First-principles data

Formula  Symmetry  Case  Theory  Remark  Result  measured
HfMnFeP2  F222  -  TM  -  volume 13 Å³ per atom  -
Mg4LaZn  P4/mmm  -  hybrid DFT (HSE06)  -  formation energy -0.1 eV atom⁻¹  -
CoRh7  Fm-3m  -  PBEsol+SOC  not the ground state  magnetic moment 0.4 μB/atom  -
Ba4SbAs  P4/mmm  -  DFT (LDA)  -  theoretical VBM–CBM gap 0.0 eV  -
MnRu  P4/mmm  -  PBEsol+DMFT  -  largest persistent d-electron local moment in the paramagnet 1.388 Bohr magnetons; instantaneous d-shell moment (maximum over sites) 2.471 Bohr magnetons; mass enhancement m*/m 2.533  -
In2GaTe2Se  P-3m1  -  DFT-PBEsol  -  formation energy -0.3 eV atom⁻¹  -
LiVF6  Fm-3m  -  r2SCAN+D3(BJ)-ATM  -  formation energy -3.0 eV atom⁻¹  -
chalcopyrite lithium indium ditelluride  I-42d  +2.4% biaxial strain in the (110) plane  PBEsol+D3(BJ)  -  volume 32 Å³ per atom  -
scandium sesquisulfide  C2/m  -  DFT (r2SCAN)  -  lattice parameter a 6.402 Å; lattice constant b 11.07 Å; unit-cell parameter c 6.370 Å; density 2.905 g/cm³; average nearest-neighbor distance ⟨d_NN⟩ 2.557 Å; ∠(a, c) of the conventional cell 109.6 deg  Sc2S3 (orthorhombic, Fddd): density = 2.91 g/cm³ (298 K)
Ag2TaNb5O16  P1  -  DFT (r2SCAN)  -  theoretical VBM–CBM gap 2.0 eV  -
TaNb5  Cmmm  -  PET-OMat-S (machine-learned potential)  without LO-TO splitting  highest-frequency Γ mode without LO–TO splitting 174 cm⁻¹  -
L10 VPt  -  +2% biaxial strain in the (001) plane  hybrid DFT (HSE06)  -  volume 14 Å³ per atom  unstrained VPt (P4/mmm): volume = 14.08 Å³/atom (diffraction)
lead diselenide  I4/mcm  at 0.5 GPa  DFT-PBEsol  without LO-TO splitting  highest-frequency Γ mode without LO–TO splitting 260 cm⁻¹  -
nickel metasilicate  R-3  -2.25% uniaxial strain along [0001], other dimensions held  WC  -  magnetic moment 0.4 μB/atom  -
Ag2UO4  I4/mmm  -  DFT-PBEsol  -  stiffness matrix element C13 71.08 GPa; stiffness matrix element C33 214.7 GPa; stiffness matrix element C44 10.02 GPa; Voigt-Reuss-Hill Poisson ratio ν_VRH 0.393  -
PdV  Pm-3m  -  DFT (LDA)  -  density of states N(E) averaged over approximately E_F ± 0.2 eV 1.780 states/eV per atom; highest spin moment of any atom 1.302 Bohr magnetons  -
BaSrBiTaO6  R3  -  AM05  -  mean clamped-ion dielectric constant 5.449; directionally averaged long-wavelength refractive index 2.334; extraordinary minus ordinary refractive index -0.047  -
Ti5Te  C2/m  on the lattice of Zr5Te  SOGGA  doubtful: it relaxed to a cell whose proportions differ from the given one's by over 8%  density of states N(E) averaged over approximately E_F ± 0.2 eV 1.614 states/eV per atom  -
ThNF  R-3m  +2.25% biaxial strain in the (0001) plane, other dimensions held  SevenNet-0 (machine-learned potential)  without LO-TO splitting  highest-frequency Γ mode without LO–TO splitting 565 cm⁻¹  -
TiTa2Mo  P4/mmm  -  DFT-PBEsol  -  B_0 186 GPa  -
Cs2Rb2AuI3  Cmmm  -  DFT-PBEsol  -  mean clamped-ion dielectric constant 3.080; directionally averaged long-wavelength refractive index 1.755  -
HfSiO4  I41/amd  -  hybrid DFT (HSE06)  without LO-TO splitting  highest-frequency Γ mode without LO–TO splitting 1030 cm⁻¹  highest zone-centre phonon = 1018 cm⁻¹ (Raman spectroscopy)
FrAu2CuSe2  C2/m  +2% uniaxial strain along [010], other dimensions held  DSH  -  theoretical VBM–CBM gap 3.1 eV  -
Ba3SSe2  Immm  -  TM  -  volume 35 Å³ per atom  -
CsLaTe2  R3m  -  PET-OMat-S+D3(BJ) (machine-learned potential)  -  formation energy -1.5 eV atom⁻¹  -
HfTiOS  P-3m1  -  r2SCAN+SOC  -  volume 13 Å³ per atom  -
AgLiIn2Se4  I-4  on the lattice of NaLiIn2Se4  DFT (r2SCAN)  -  lowest optical phonon frequency at Γ (imaginary shown as negative) 43.81 cm⁻¹  -
In3Ga2Sb5  Cm  -  MN15  -  theoretical VBM–CBM gap 0.8 eV  -
Ba2InBiO6  R-3  -  DFT (r2SCAN)  -  formation energy -2.1 eV atom⁻¹  -
MoPt2  Immm  -  DFT (LDA)  -  volume 15 Å³ per atom  volume = 14.77 Å³/atom (diffraction)
ScTiIr  P-62m  -  PET-OMAD-S (machine-learned potential)  -  stiffness matrix element C44 47.61 GPa; Voigt-Reuss-Hill Poisson ratio ν_VRH 0.372; polycrystalline longitudinal elastic wave velocity v_l 4.541 km s⁻¹; S-wave velocity of the polycrystalline material 2.047 km s⁻¹; elastic Debye temperature θ_D 264.1 K  -
Rb2TiCl2I4  C2/m  -  hybrid DFT (HSE06)  -  formation energy -1.5 eV atom⁻¹  -